Simulation summary

With HSEsol, we obtain for WMoPt2 (Pmmm) a density of states within about 0.2 eV of the Fermi level of 0.563 states/eV per atom and a mean Fermi velocity of 5.533 10⁵ m/s.
Calculations on CaPdZnGa₂ (I4̄m2) with SCAN yield a density of states within about 0.2 eV of the Fermi level of 0.435 states/eV per atom.
Calculations on hafnium ditelluride (HfTe₂) (P6₃mc) (+2% biaxial strain in the (0001) plane) with optB88-vdW yield a volume of 33.1 Å³ per atom.
With PET-OMat-S (machine-learned potential), we obtain for Fe₉Ge (C2/m) (at 10 GPa) (remark: without LO-TO splitting) a highest zone-center phonon frequency of 364 cm⁻¹.
With WC, we obtain for niobium (Nb) (Fddd) a density of states within about 0.2 eV of the Fermi level of 1.105 states/eV per atom and a mean Fermi velocity of 5.647 10⁵ m/s.
Calculations on zinc rhodium oxide spinel with r2SCAN-L yield a computed smallest direct gap of 1.161 eV. Measurements on it find a band gap of 2.1 eV (normal spinel, approximate; ligand-field gap).
With r²SCAN, we obtain for RuSn2 (I4/mcm) (+2% biaxial strain in the (110) plane) a lattice constant a of 6.398 Å, a lattice constant c of 5.882 Å, a density of 9.343 g/cm³, a mean distance to the nearest neighbour of 2.798 Å, a shortest distance from Sn to its first shell of neighbours of 2.782 Å and a longest distance from Sn to its first shell of neighbours of 3.616 Å. As measured, unstrained RuSn2 (I4/mcm) has a = 6.389, c = 5.693 Å (diffraction).
Calculations on Li2GaBS4 (I-4) with HSE06+BSE yield a refractive index at 589 nm with excitons of 2.443.
With HSE06, we obtain for Ca₃CuAg₂ (P4/mmm) an elastic constant C33 of 44.80 GPa, an elastic constant C44 of 13.88 GPa, a Poisson's ratio (Hill average) of 0.331, a longitudinal speed of sound in a polycrystal of 3.406 km/s, a transverse speed of sound in a polycrystal of 1.711 km/s and an elastic Debye temperature of 194.1 K.
Calculations on SrNbIr₂Al (I4̄m2) with PET-MAD-S 1.6 (machine-learned potential) yield a shear modulus (Hill average) of 49.86 GPa, a Young's modulus (Hill average) of 131.8 GPa, an elastic constant C11 of 173.6 GPa, an elastic constant C12 of 98.82 GPa, an elastic constant C13 of 90.31 GPa and an elastic constant C33 of 208.0 GPa.
Calculations on Hf₂ZrCuN (P4/mmm) (on the lattice of Hf2ZrAgN) with LDA yield a density of states within about 0.2 eV of the Fermi level of 0.482 states/eV per atom.
With r²SCAN, we obtain for Pb2MgSSe2 (Imm2) a mean electron effective mass of 0.24 electron masses.
With r2SCAN+SOC, we obtain for Ti₃Mo₅ (Fmmm) a volume of 15.7 Å³ per atom.
Calculations on Ni₂AuGa (P4/mmm) with HSE12s yield an elastic constant C13 of 147.5 GPa, an elastic constant C33 of 236.8 GPa, an elastic constant C44 of 106.9 GPa, a Poisson's ratio (Hill average) of 0.313, a longitudinal speed of sound in a polycrystal of 4.717 km/s and a transverse speed of sound in a polycrystal of 2.459 km/s.
Calculations on yttrium(III) selenide (Y₂Se₃) (Fddd) with HSE06 yield a computed band gap of 2.16 eV.
Calculations on SrPdAg4 (P-6m2) (-1% biaxial strain in the (10-10) plane) with HSE06 yield a computed band gap of 0.00 eV.
With rev-vdW-DF2, we obtain for SrSn₅ (P6/mmm) a volume of 30.2 Å³ per atom.
Calculations on ScInS₂ (R3m) (-3.6% biaxial strain in the (0001) plane) with SG4 yield an energy relative to the unstrained cell of 20.84 meV/atom and a mean in-plane stress, positive in tension of -4.534 GPa.
Calculations on SnPtS₂Se₂ (P3̄m1) (-1% biaxial strain in the (0001) plane) with r2SCAN+D3(BJ) yield a computed band gap of 0.55 eV.
Calculations on ordered GeS₀.₅Se₁.₂₅Te₀.₂₅ (P3m1) with r2SCAN+D3(BJ) yield a density of states within about 0.4 eV of the Fermi level of 0.260 states/eV per atom.
With LDA, we obtain for VB3 (C2/m) a density of states within about 0.2 eV of the Fermi level of 0.179 states/eV per atom.
With HSE06, we obtain for ordered Cd₀.₅Zn₀.₅Se₀.₅Te₀.₅ (I2₁2₁2₁) (at 6 GPa) a computed smallest direct gap of 1.825 eV.
Calculations on LiIn2SbS2 (I-4m2) with HSE12 yield a computed smallest direct gap of 0.922 eV.
Calculations on Ta5Fe (P4/mmm) (-1.2% biaxial strain in the (100) plane) with HSE06 yield a computed band gap of 0.00 eV.